Simulation summary

CH$_{3}$Cl (#36) by HSE06+D3 -> mean atomic volume 12.3 Å3/atom
VAsSiO (#51) by DFT (r2SCAN) (remark: doubtful) -> mean atomic volume 14.2 Å3/atom
Sc2SeO5 (Aem2) by r2SCAN+rVV10 -> mean atomic volume 12.2 Å3/atom
Pd2S (P63/mmc) by hybrid DFT (HSE06) -> mean atomic volume 15.7 Å3/atom
silver tantalate (#221) by DFT (r2SCAN) -> mean atomic volume 12.5 Å3/atom [measured: AgTaO3 (R3c): volume 12.10 Å³/atom (diffraction)]
MoZrCN (#160), at 6 GPa by DFT (r2SCAN) -> mean atomic volume 11.1 Å3/atom
Sn$_{3}$Ge$_{6}$C (#160) by PET-OMAD-S (machine-learned potential) -> mean atomic volume 23.7 Å3/atom
NiK$_{2}$Cl$_{4}$ (#139) by DFT (LDA) (remark: doubtful) -> mean atomic volume 22.4 Å3/atom
SnAsTe3 (P21/m) by rev-vdW-DF2 -> mean atomic volume 31.1 Å3/atom
C8H6S2 (P21/c) by r2SCAN+D3(BJ) -> mean atomic volume 11.4 Å3/atom [measured: volume 11.96 Å³/atom (173 K, diffraction)]
Cd2Hg3S5 (R3m) by Stillinger-Weber (force field) -> mean atomic volume 25.0 Å3/atom
C$_{8}$H$_{6}$Br$_{4}$ (#2), at 4 GPa by PET-OMAD-S+D3(BJ) (machine-learned potential) -> mean atomic volume 11.4 Å3/atom [measured: C8H6Br4 (P-1) at ambient pressure: volume 14.70 Å³/atom (100 K, diffraction)]
CdPb$_{3}$Se$_{4}$ (#123), -4.5% uniaxial strain along [110] by DFT (r2SCAN) -> mean atomic volume 27.1 Å3/atom
Ge$_{7}$STe$_{6}$ (#166) by DFT (r2SCAN) -> mean atomic volume 25.5 Å3/atom
beta-krypton(II) fluoride, at 2 GPa by r2SCAN+rVV10 -> mean atomic volume 17.6 Å3/atom
Al$_{2}$Pt$_{2}$CoCrTi$_{2}$ (#47), +0.75% uniaxial strain along [100] by DFT-PBEsol -> mean atomic volume 13.6 Å3/atom